First-principles data

Crystal; Space group; Functional; Result; expt.
andradite garnet Ca3Fe2Si3O12; -; PBE0; lattice constant a 12.063 Å; a = 12.03 Å (andradite (garnet, S1_4))
MnP-type IrSi; Pnma; MS2; "lattice constant a 5.530 Å; lattice constant b 3.202 Å; lattice constant c 6.286 Å"; a = 5.546 Å (powder, on the paper's own axes)
Lu5Si3; P63/mcm, #193; revPBE+D3; "lattice constant a 8.111 Å; lattice constant c 6.018 Å"; a = 8.2, c = 6.142 Å (diffraction)
LiAlSi2O6; C2/c, #15; RPBE; "lattice constant a 9.741 Å; lattice constant b 8.562 Å; lattice constant c 5.316 Å; cell angle β 110.89 degrees"; a = 5.22, b = 8.395, c = 9.099 Å (monoclinic pyroxene (alpha-spodumene), single crystal, 294 K, I2/a setting, single-crystal X-ray diffraction, on the paper's own axes)
Ca5(BO3)3F; Cm, #8; LDA; "lattice constant a 8.000 Å; lattice constant b 15.774 Å; lattice constant c 3.463 Å; cell angle β 100.55 degrees"; a = 8.129, b = 16.051, c = 3.539 Å (diffraction structure determination, on the paper's own axes)
calcite CaCO3; -; SCAN; "lattice constant a 4.990 Å; lattice constant c 16.893 Å"; a = 4.99, c = 17 Å (calcite)
AgVO2(IO3)2; Pccn, #56; PBE; "lattice constant a 10.790 Å; lattice constant b 18.996 Å; lattice constant c 14.182 Å"; -
chiolite (Na5Al3F14); -; vdW-DF3-opt2; "lattice constant a 7.001 Å; lattice constant c 10.428 Å"; a = 7.019, c = 10.41 Å (chiolite)
Zn3P2S8; P-4n2, #118; revPBE+D3; "lattice constant a 7.612 Å; lattice constant c 9.062 Å"; a = 7.823, c = 9.053 Å (diffraction)
L12 ScPt3; -; r2SCAN; lattice constant a 3.985 Å; a = 3.958 Å (ordered Cu3Au type)
1T-ZrSe2; P-3m1, #164; HSE06; "lattice constant a 3.797 Å; lattice constant c 6.777 Å"; a = 3.771, c = 6.148 Å (CdI2 type)
Nb5Ge3; I4/mcm; rev-vdW-DF2; "lattice constant a 10.174 Å; lattice constant c 5.134 Å"; a = 10.14, c = 5.15 Å (W5Si3 type, phase composition given as NbGe0.54)
VCo3; P63/mmc; revPBE; "lattice constant a 5.002 Å; lattice constant c 12.192 Å"; a = 5.032, c = 12.27 Å (diffraction)
cubic perovskite RbCoF3; -; r2SCAN; lattice constant a 4.111 Å; a = 4.138 Å (cubic perovskite, 298 K)
A15 Mo3Al; Pm-3n, #223; r²SCAN+D4; lattice constant a 4.934 Å; a = 4.95 Å (A15)
Ni3Sn4; C2/m; LAK; "lattice constant a 12.413 Å; lattice constant b 4.153 Å; lattice constant c 5.292 Å; cell angle β 105.14 degrees"; a = 12.214, b = 4.06, c = 5.219 Å (diffraction, on the paper's own axes)
CeAl2; Fd-3m, #227; LDA; lattice constant a 7.800 Å; a = 8.059 Å (Cu2Mg type)
AuSe; C2/m, #12; SCAN; "lattice constant a 8.832 Å; lattice constant b 3.662 Å; lattice constant c 6.301 Å; cell angle β 104.04 degrees"; a = 8.363 Å (powder X-ray diffraction, on the paper's own axes)
tetragonal CsAuCl3 perovskite; -; AM05; "lattice constant a 7.513 Å; lattice constant c 11.160 Å"; a = 7.51, c = 10.89 Å (K7_6)
LiEuPSe4; Ama2, #40; HSE06+D3; "lattice constant a 9.640 Å; lattice constant b 9.724 Å; lattice constant c 7.206 Å"; a = 10.559, b = 10.415, c = 6.492 Å (crystal structure refinement, on the paper's own axes)
AuCu3-type YPt3; -; RPBE; lattice constant a 4.153 Å; a = 4.069 Å (X-ray diffraction)
Sb2O3; Fd-3m; revPBE; lattice constant a 12.696 Å; a = 11.1 Å (senarmontite (cubic))
LaIn3; Pm-3m; r²SCAN0; lattice constant a 4.754 Å; a = 4.739 Å
hcp Er; -; r2SCAN; "lattice constant a 3.553 Å; lattice constant c 5.700 Å"; a = 3.559, c = 5.592 Å (hcp, 293 K)